According to DFT-HSE06, Ti2Si3C5 in P3m1 (+1% uniaxial strain parallel to [0001]) (remark: doubtful: it includes the strain energy of another functional's geometry) has a strain energy of 1.461 meV/atom.
According to DFT (LDA), Ag3Bi in Pmm2 has a density of electronic states g(E) within roughly 0.2 eV on either side of the Fermi level of 0.304 states/eV per atom and an average electron speed at the Fermi level of 9.580 10⁵ m/s.
At the CHGNet 0.3.0+D3(BJ) (machine-learned potential) level, In2SeS in Pm (+2.4% biaxial strain parallel to (001)) shows a mean in-plane normal stress in the tension-positive convention of 0.846 GPa.
At the PET-MAD-S 1.6 (machine-learned potential) level, AuAsF4 in Cmmm shows an E_form of -1.37 eV/atom.
At the DFT-PBE level, Pd3AuBiSn in P3m1 shows a density of electronic states g(E) within roughly 0.2 eV on either side of the Fermi level of 0.510 states/eV per atom, a ħω_p (directional average) of 5.779 eV, an ωp (basal plane) of 5.992 eV, a c-axis unscreened plasma energy of 5.327 eV, a direction-averaged ρλ of 10.68 10⁻¹⁶ Ω m² and a product of resistivity and electron mean free path in the ab plane of 10.18 10⁻¹⁶ Ω m².
According to DFT-PBEsol, BaSeTe in Cc has a density of 5.278 g/cm^3, a mean nearest-neighbour (NN) spacing of 2.885 Å, a lattice parameter along the a axis of 10.07 Å, a lattice parameter b of 5.068 Å, a cell parameter along the c axis of 9.509 Å and an angle between the a and c axes of the conventional cell of 116.9 °.
At the DFT-PBEsol level, germanium oxide in Ima2 shows a mean atomic volume of 19.2 Å^3/atom. As measured, GeO2 (P42/mnm) has a volume of 9.20 Å³/atom (diffraction).
At the PET-MAD-S 1.6 (machine-learned potential) level, Ni2PI in Cm (+3.6% biaxial strain parallel to (001)) shows a strain energy of 28.70 meV/atom and a mean in-plane normal stress in the tension-positive convention of 7.048 GPa.
At the DFT-PBEsol level, AlB3N2As2 in P3m1 shows a density of 4.495 g/cm^3, a mean nearest-neighbour (NN) spacing of 1.841 Å, a lattice parameter along the a axis of 3.137 Å, a cell parameter along the c axis of 10.29 Å and an average nearest-neighbor distance at the 4-coordinate As site of 2.003 Å.
According to PET-OMat-S (machine-learned potential), D023 zirconium trialuminide in I4/mmm has a second-order elastic constant C44 of 76.98 GPa, a νH of 0.198, an aggregate compressional wave velocity VP of 7.021 km/s, a transverse wave speed cT in a polycrystalline solid of 4.309 km/s and an elastic-constant Debye temperature TD of 545.9 K. Experimentally, it has a C44 of 87.2 GPa (295 K), a Poisson's ratio of 0.19 (single crystal) and a Debye temperature of 577 K (single crystal, 295 K, from elastic constants, ultrasonic velocities).
At the MACE-MPA-0 (machine-learned potential) level, CuZnO2 in R3m shows an E_form of -1.02 eV/atom.
At the r2SCAN+rVV10 level, LiAlPI in P63mc (+2% biaxial strain in the (0001) plane) shows a calculated energy band gap of 0.00 eV.
According to DFT-PBE, Sn3SeTe2 in P-3m1 (-1.2% biaxial strain parallel to (0001)) has a lowest optical phonon frequency at Γ (imaginary shown as negative) of -27.73 cm^-1.
At the SevenNet-0 (machine-learned potential) level, CuSbF4 in Cmmm (at 8 GPa) (remark: doubtful: it relaxed to a cell whose proportions differ from the given one's by over 8%) shows a mean atomic volume of 13.8 Å^3/atom.
According to rev-vdW-DF2, NbTa2ReTe8 in P3m1 (remark: doubtful) has a cell parameter along the c axis of 27.28 Å.
According to MACE-MPA-0 (machine-learned potential), Co3Cu3Al2 in Fmmm has a lowest optical phonon frequency at Γ (imaginary shown as negative) of 37.44 cm^-1.